First-principles data

crystal, symmetry, case, method, mean atomic volume [Å^3/atom], measured
NiCu5, Cmmm, pressure: 2.5 GPa, DFT-r2SCAN, 11.1, -
beryllium silicon nitride, Pmn21, -, DFT-PBEsol, 8.5, BeSiN2 (Pna21): volume 8.36 Å³/atom (diffraction)
Ag2BiScSe4, Amm2, -, DFT-r2SCAN, 27.7, -
Sc3BiS2, Immm, -, DFT-PBEsol, 20.1, -